First-principles data

Within PBEsol, RbMnSb (rubidium manganese antimonide) (P4/nmm) is found to have a mean atomic volume of 29.7 Å3/atom. Measurements on it find a volume of 31.60 Å³/atom (diffraction).
Within rev-vdW-DF2, Ga8Se5S3 (P3m1) (+2% biaxial strain in the (0001) plane) is found to have a mean atomic volume of 24.3 Å3/atom.
Ga5N2P2As (Imm2) (-2% [010] uniaxial strain) was studied in PBEsol, where its mean atomic volume equals 16.4 Å3/atom.
Lu5Se4O (I4/mmm) was studied in HSE06, where its mean atomic volume equals 20.8 Å3/atom.
Within vdW-DF-cx, Mg2CdZnO4 (magnesium cadmium zinc oxide) (P3m1) is found to have a mean atomic volume of 13.3 Å3/atom.
Within Stillinger-Weber (force field), Hg4ZnSe4Te (Imm2) (-1% equibiaxial strain in (001)) is found to have a mean atomic volume of 27.9 Å3/atom.
Within r2SCAN, intermetallic Nb2V3Fe (R-3m) (+1.6% equibiaxial strain in (0001)) is found to have a mean atomic volume of 14.7 Å3/atom.
intermetallic Ir5Cu (P4/mmm) was studied in r2SCAN, where its mean atomic volume equals 13.9 Å3/atom.
Within PET-OMat-S (machine-learned potential), Hf2InN (hafnium indium nitride) (R-3m) (+1% [11-20] uniaxial strain) is found to have a mean atomic volume of 17.0 Å3/atom.
Within rev-vdW-DF2, BiSH (P3m1) is found to have a mean atomic volume of 18.2 Å3/atom.
rhombohedral LaGaO3 (R-3c) (at p = 1.5 GPa) was studied in HSE06, where its mean atomic volume equals 11.7 Å3/atom. In experiments on LaGaO3 (R-3c) at ambient pressure, the volume is 11.91 Å³/atom (diffraction).
Pb2SSe (R-3m) was studied in LDA, where its mean atomic volume equals 25.7 Å3/atom.
YBiC3N6 (Cm) was studied in PBEsol, where its mean atomic volume equals 13.1 Å3/atom.
TaSi3C4 (Amm2) (at p = 3 GPa) was studied in r2SCAN, where its mean atomic volume equals 11.2 Å3/atom.
intermetallic MoPd (Pmma) was studied in r2SCAN, where its mean atomic volume equals 15.0 Å3/atom.
MgZn6S6Se (R3m) (at p = 1 GPa) was studied in r2SCAN, where its mean atomic volume equals 20.1 Å3/atom.
Within r2SCAN+rVV10, MgCN2 (R-3m) (-1% [0001] uniaxial strain) is found to have a mean atomic volume of 10.7 Å3/atom.
CsRb3P2F10 (Pmm2) was studied in PBEsol, where its mean atomic volume equals 19.5 Å3/atom.
Ag2CdSnTe4 (silver cadmium tin telluride) (I-42m) was studied in r2SCAN, where its mean atomic volume equals 33.9 Å3/atom.
Within r2SCAN, Be3CdCu3S7 (beryllium cadmium copper sulfide) (R3m) is found to have a mean atomic volume of 17.0 Å3/atom.
Within SevenNet-0 (machine-learned potential), Y2LaScS6 (C2/m) is found to have a mean atomic volume of 23.4 Å3/atom.
Within MACE-MPA-0 (machine-learned potential), Sc6Ni2Ga3Sn (I4mm) is found to have a mean atomic volume of 18.7 Å3/atom.
Hf3Pt2NiGe3 (hafnium platinum nickel germanide) (P3m1) was studied in HSE06, where its mean atomic volume equals 18.4 Å3/atom.
Within HSE06, CuMn2InTe4 (copper manganese indium telluride) (I-42m) is found to have a mean atomic volume of 31.5 Å3/atom.
intermetallic ZrMo7 (P4/mmm) was studied in PET-MAD-S 1.6 (machine-learned potential), where its mean atomic volume equals 16.3 Å3/atom.
LuBiO4 (lutetium bismuth oxide) (I4_1/amd) was studied in PBEsol+U, where its mean atomic volume equals 15.1 Å3/atom.
Sb2SSeTe (C2/m) (-3% equibiaxial strain in (100)) was studied in vdW-DF2, where its mean atomic volume equals 31.4 Å3/atom.
intermetallic V4W3 (I4/mmm) was studied in PET-OMAD-S (machine-learned potential), where its mean atomic volume equals 14.1 Å3/atom.
Within SevenNet-l3i5+D3(BJ) (machine-learned potential), Cd2SeS (Pmc2_1) is found to have a mean atomic volume of 27.0 Å3/atom.
C7H3F2N (P2_1/m) (at p = 3 GPa) was studied in rVV10, where its mean atomic volume equals 9.8 Å3/atom. Measurements on C7H3F2N (P21/m) at ambient pressure find a volume of 11.80 Å³/atom (172 K, diffraction).
intermetallic Ni3Cu2 (R-3m) was studied in PBEsol, where its mean atomic volume equals 10.7 Å3/atom.
TiZrS2Se2 (P-3m1) was studied in r2SCAN+rVV10, where its mean atomic volume equals 22.3 Å3/atom.